DFT results

NaLiSn4As4 [P2/m, No. 10]; DFT-PBE; mean atomic volume: 25.6 A^3/atom
TaNb4CN4 [Amm2, No. 38], at 12 GPa; PET-OMat-S (machine-learned potential); mean atomic volume: 10.8 A^3/atom
zinc blende MgTe, at 3 GPa; DFT-PBE; mean atomic volume: 32.0 A^3/atom; vs expt.: MgTe (P63mc) at ambient pressure: volume = 32.42 Å³/atom (diffraction)
Ga2InP3 [P3m1, No. 156], -2.25% biaxial strain in the (0001) plane; DFT-PBEsol; mean atomic volume: 21.1 A^3/atom
CdPbBi2 [P-4m2, No. 115], at 2 GPa; AM05; mean atomic volume: 37.4 A^3/atom
cubic CsPbBr3 [Pm-3m], +1.2% uniaxial strain along [110]; DFT-PBE; mean atomic volume: 43.5 A^3/atom; vs expt.: unstrained CsPbBr3 (Pm-3m): volume = 40.45 Å³/atom (diffraction)
KYHf2O6 [P4/mmm, No. 123]; DFT-PBEsol; mean atomic volume: 13.2 A^3/atom
stannite Cu2ZnGeSe4 [I-42m]; DFT-PBEsol; mean atomic volume: 21.4 A^3/atom; vs expt.: volume = 21.73 Å³/atom (diffraction)
RuNi [R-3m, No. 166], +2% biaxial strain in the (0001) plane; SevenNet-0 (machine-learned potential); mean atomic volume: 12.9 A^3/atom
KLaHf2Se6 [P4/mmm, No. 123]; PET-OMat-S (machine-learned potential); mean atomic volume: 28.2 A^3/atom
Cs2NaAlCl6 [Fm-3m, No. 225]; SevenNet-l3i5 (machine-learned potential); mean atomic volume: 28.6 A^3/atom
In2Sb2Se3Te3 [Cm, No. 8]; SevenNet-0+D3(BJ) (machine-learned potential); mean atomic volume: 28.3 A^3/atom
MnVP2Br2 [Pm, No. 6]; SevenNet-0 (machine-learned potential); mean atomic volume: 19.4 A^3/atom
zinc blende InN; DFT-PBE; mean atomic volume: 16.1 A^3/atom; vs expt.: InN (P63mc): volume = 15.39 Å³/atom (diffraction)
Ge2As2Te5 [P-3m1, No. 164]; rev-vdW-DF2; mean atomic volume: 27.6 A^3/atom
Co8GeSi7 [R3, No. 146]; DFT-PBEsol; mean atomic volume: 10.7 A^3/atom
Nb3V3GaGe [R3]; DFT-PBE; mean atomic volume: 15.5 A^3/atom
In2PN [P-4m2, No. 115]; LAK; mean atomic volume: 21.0 A^3/atom
Fe3NiN [Pm-3m, No. 221], +1.5% uniaxial strain along [110]; DFT-PBEsol; mean atomic volume: 10.4 A^3/atom
CrAl5 [R-3c, No. 167]; DFT-PBE; mean atomic volume: 14.8 A^3/atom
Ta4Co6RhCu [Cm, No. 8], at 1.5 GPa; DFT-PBEsol; mean atomic volume: 12.7 A^3/atom
Sn2CSi [Pmm2, No. 25]; DFT-PBE (remark: doubtful: it relaxed to a cell whose proportions differ from the given one's by over 8%); mean atomic volume: 21.4 A^3/atom
Ge3Si5C4 [Pm], +1.2% biaxial strain in the (100) plane; DFT-r2SCAN; mean atomic volume: 13.8 A^3/atom
MnFeAlAs [P21], +2% uniaxial strain along [100]; DFT-PBEsol; mean atomic volume: 12.7 A^3/atom
Ge4SSe3 [Pm, No. 6], at 6 GPa; DFT (LDA); mean atomic volume: 18.9 A^3/atom
Hf2CoCu [P4/mmm]; SevenNet-0 (machine-learned potential); mean atomic volume: 16.2 A^3/atom
BaLiAgGeSe4 [I-4], +3% uniaxial strain along [001]; PET-MAD-S 1.6+D3(BJ) (machine-learned potential); mean atomic volume: 26.1 A^3/atom
Ru4Ge3Pb [R3, No. 146]; DFT-PBE; mean atomic volume: 15.8 A^3/atom
InB7N8 [Cmm2], at 4 GPa; DFT (LDA); mean atomic volume: 8.8 A^3/atom
NaLiV2O6 [C2/c, No. 15]; PBE+U; mean atomic volume: 14.4 A^3/atom; vs expt.: volume = 13.27 Å³/atom (diffraction)
kawazulite (Bi2SeTe2); rev-vdW-DF2; mean atomic volume: 32.8 A^3/atom
VSn2S6 [P-3m1, No. 164]; PBE+D3(BJ); mean atomic volume: 20.5 A^3/atom